DFT results

hybrid DFT (HSE06) gives MgGa8Al2 (P-1, #2) a calculated band gap of 0.00 eV. DFT (r2SCAN) gives ordered FeSe1.5S0.5 (Pm, #6) a calculated band gap of 0.82 eV. GW (G₀W₀@r²SCAN) gives In3AsSe3 (Pmn2_1, #31) a calculated band gap of 1.20 eV. hybrid DFT (HSE06) gives BiMgF5 (Immm, #71) a calculated band gap of 4.84 eV. r²SCAN+U predicts that TlCu2F4 (C2/c, #15) has a calculated band gap of 0.74 eV. hybrid DFT (HSE06) predicts that Rb3CaZn2F9 (P-3m1, #164) has a calculated band gap of 7.35 eV. r²SCAN+rVV10 predicts that CsBaPSe4 (P21/m) has a calculated band gap of 1.73 eV. hybrid DFT (HSE06) gives Li2HP3O9 (P1, #1) a calculated band gap of 7.84 eV. hybrid DFT (HSE06) predicts that Ba2LaInSe5 (Cmc2_1, #36) has a calculated band gap of 1.91 eV. hybrid DFT (HSE06) predicts that RbSr2CdF8 (Pmmm) has a calculated band gap of 2.35 eV. DFT (r2SCAN) gives Nb2V4Ge3C3 (C2/c, #15) a calculated band gap of 0.00 eV. hybrid DFT (HSE06) gives BiInS (C2/m, #12) a calculated band gap of 0.96 eV. hybrid DFT (HSE06) predicts that NaAg5Cl8 (I-4, #82) has a calculated band gap of 0.00 eV. hybrid DFT (HSE06) predicts that Cs2RuBr2Cl4 (I4/mmm, #139) has a calculated band gap of 1.70 eV. DFT (r2SCAN) gives BaMg4Ge3 (P4/mmm, #123) a calculated band gap of 0.00 eV. DFT (r2SCAN) predicts that Cs3Ag2CdF9 (P-3m1, #164) has a calculated band gap of 0.13 eV. hybrid DFT (HSE06) gives Mn2Ge2O7 (C2/m) a calculated band gap of 1.86 eV. In the lab, TlScS2 (P63/mmc) shows a band gap of 1.51 eV (optical). hybrid DFT (HSE06) predicts that TlScS2 (R-3m) has a calculated band gap of 1.31 eV. DFT (r2SCAN) predicts that ScAuZn (P-62m, #189) has a calculated band gap of 0.00 eV. r²SCAN+rVV10 gives Pb6Se5S (C2/m, #12) a calculated band gap of 0.56 eV. hybrid DFT (HSE06) predicts that KCdBe2F8 (C2/m) has a calculated band gap of 2.73 eV. hybrid DFT (HSE06) gives Rb4LaNp3O12 (Im-3m) a calculated band gap of 2.89 eV. DFT (r2SCAN) predicts that LaNi2Cu (R3m, #160) has a calculated band gap of 0.00 eV. hybrid DFT (HSE06) predicts that C4H8CaO10P2 (P2/c, #13) has a calculated band gap of 6.96 eV. r²SCAN+rVV10 gives Cs2GeCl6 (Fm-3m) a calculated band gap of 2.52 eV. r²SCAN+rVV10 gives Rb2NiFeS4 (Fddd, #70) a calculated band gap of 0.26 eV. hybrid DFT (HSE06) predicts that CaCuCrSe3 (P21/m) has a calculated band gap of 0.90 eV. hybrid DFT (HSE06) predicts that Ba2MgPoO6 (Fm-3m, #225) has a calculated band gap of 2.02 eV. DFT (r2SCAN) gives cubic antiperovskite Ca3BiN a calculated band gap of 0.73 eV. hybrid DFT (HSE06) gives ordered TiI1.5Br0.5 (Pmn2_1, #31) a calculated band gap of 2.49 eV. hybrid DFT (HSE06) predicts that GaSnSbO6 (P-31c, #163) has a calculated band gap of 3.00 eV. Measurements on Sr2CrO4 (I4/mmm) find a band gap of 0.3 eV (film, in-plane optical conductivity). hybrid DFT (HSE06) gives Sr2CrO4 (Pnma, #62) a calculated band gap of 3.08 eV.